First-principles data

Task: estimate the DFT-r2SCAN result for ZrTiSi4 [F222] (+1.6% biaxial strain in the (010) plane).
Answer: length of lattice vector a 5.030 Å, lattice parameter b 8.461 Å, lattice constant c 8.914 Å, calculated density 4.403 g/cm³, average nearest-neighbor distance 2.635 Å and shortest Si–neighbor distance in the first coordination shell 2.613 Å

Q: What does DFT-PBEsol give for CdO [Fm-3m, No. 225]?
A: The speed of sound (longitudinal, polycrystalline) is 5.063 km/s, the polycrystalline shear wave velocity is 2.419 km/s and the elastic-constant Debye temperature TD is 345.6 K.
As measured, it has a Debye temperature of 450 K.

Q: What does SevenNet-0 (machine-learned potential) give for Se4TiZr [P-4m2, No. 115]?
A: The cell volume per atom is 22.8 Å^3/atom.
In experiments on Se4TiZr (P2/m), the volume is 23.13 Å³/atom (diffraction).

Task: estimate the PET-OMat-S (machine-learned potential) result for BGaP2 [P3m1, No. 156] (-1.6% biaxial strain in the (0001) plane) (remark: without LO-TO splitting).
Answer: maximum zone-center phonon frequency (no LO-TO splitting) 683 cm⁻¹

Task: estimate the DFT-r2SCAN result for Ge13Si [R3m].
Answer: calculated Eg (direct) 0.473 eV

Q: What does WC give for AuCuIn4 [I422, No. 97] (remark: doubtful: the k-mesh, or the interpolation on it, may be too coarse)?
A: The DOS within ~0.2 eV of EF is 0.376 states/eV per atom.

Task: estimate the DFT-PBEsol result for C4Hf2NbTa [Pmmm, No. 47].
Answer: min. optical phonon freq. at Γ (imag. as negative) -312.6 cm⁻¹

Q: What does DFT-PBE give for BN2Sc [Cm, No. 8] (-1% biaxial strain in the (001) plane)?
A: The cell volume per atom is 9.7 Å^3/atom.

Q: What does PET-OMat-S (machine-learned potential) give for Ag4ScZn3 [Im-3m, No. 229] (remark: without LO-TO splitting)?
A: The maximum zone-center phonon frequency (no LO-TO splitting) is 218 cm⁻¹.

Q: What does rSCAN give for LaO3Y [P3m1, No. 156] (at 2.5 GPa)?
A: The calculated VBM–CBM gap is 4.52 eV.

Q: What does DFT-PBE give for Co3GeSi2Ti3 [P-62m, No. 189]?
A: The formation energy per atom is -0.71 eV per atom.

Task: estimate the DFT-PBEsol result for CaMnFeP2 [I-4m2].
Answer: DOS within ~0.2 eV of EF 0.850 states/eV per atom

Task: estimate the DFT-PBEsol result for a freestanding sheet of Hf2S5SeSn.
Answer: calculated VBM–CBM gap 0.71 eV

Q: What does rSCAN give for cubic CaRuO3 [Pm-3m] (on the lattice of SrRuO3)?
A: The DOS within ~0.2 eV of EF is 0.225 states/eV per atom, the spin polarization around the Fermi energy is -65.07 % and the largest local magnetic moment (spin contribution) is 1.527 μ_B.

Task: estimate the DFT-PBE result for Fe2SSe [P-6m2].
Answer: cell volume per atom 13.3 Å^3/atom

Task: estimate the rev-vdW-DF2 result for C4GeSi4Sn [P3m1, No. 156] (+1.5% biaxial strain in the (0001) plane, other dimensions held).
Answer: average nearest-neighbor distance 2.002 Å, shortest Ge–neighbor distance in the first coordination shell 2.501 Å and distance from Ge to its farthest first-shell neighbor 2.501 Å

Q: What does PET-OMat-S (machine-learned potential) give for Sn5Bi [R-3m]?
A: The G_VRH is 9.42 GPa, the E_Hill is 25.83 GPa, the elastic tensor component C11 is 40.06 GPa, the elastic tensor component C12 is 24.57 GPa, the elastic tensor component C13 is 43.57 GPa and the elastic tensor component C33 is 72.87 GPa.

Task: estimate the GW (G0W0 from PBE) result for MgN2Sn [R-3m, No. 166].
Answer: calculated Eg (direct) 3.072 eV
Experimentally, MgN2Sn (alloy, Fm-3m) has a band gap of 2.3 eV.

Task: estimate the PET-OMAD-S (machine-learned potential) result for C4GeSn5 [P3m1, No. 156] (remark: doubtful: it relaxed to a cell whose proportions differ from the given one's by over 8%).
Answer: G_VRH 45.68 GPa, E_Hill 119.5 GPa, elastic tensor component C11 170.3 GPa, elastic tensor component C12 73.65 GPa, elastic tensor component C13 65.89 GPa and elastic tensor component C33 182.2 GPa

Task: estimate the PET-OMat-S (machine-learned potential) result for GaVCSn [P3m1].
Answer: elastic tensor component C44 32.59 GPa, isotropic Poisson ratio (VRH) 0.343, speed of sound (longitudinal, polycrystalline) 4.670 km/s, polycrystalline shear wave velocity 2.285 km/s and elastic-constant Debye temperature TD 295.5 K

Q: What does DFT (LDA) give for Ni2SiGe [P4/mmm]?
A: The DOS within ~0.2 eV of EF is 0.430 states/eV per atom.

Task: estimate the DFT-PBEsol result for KLiH2S2 [P-4m2].
Answer: calculated Eg (direct) 3.015 eV

Q: What does DFT-PBEsol give for GaN?
A: The bulk modulus is 189 GPa.
As measured, it has a bulk modulus of 188 GPa (hexagonal).

Q: What does SevenNet-0 (machine-learned potential) give for CrMoN3Nb [Imm2, No. 44]?
A: The formation energy per atom is -0.55 eV per atom.